Fe2B2O5 (P-1): calculated and measured properties

Band gap
- calculated, LC-ωPBE, on the r2SCAN+U structure: 9.44 eV
- calculated, GW (G₀W₀@r2SCAN): 2.90 eV
- calculated, mBJ, on the r2SCAN+U structure: 2.70 eV
- calculated, DFT-PBEsol: 0.22 eV
- calculated, revTPSS: 0.42 eV
- calculated, DFT (LDA): 0.16 eV
- calculated, PBE0: 4.28 eV
- calculated, DFT-PBE: 0.25 eV
- calculated, TASK, on the r2SCAN+U structure: 0.90 eV
- calculated, mTASK, on the r2SCAN+U structure: 1.94 eV
- calculated, DFT-HSE06: 3.50 eV
- calculated, rev-vdW-DF2: 0.20 eV
- calculated, DFT-r2SCAN: 0.77 eV
- calculated, HLE17, on the r2SCAN+U structure: 1.33 eV
- experiment: 3.6 eV (absorption edge from diffuse reflectance)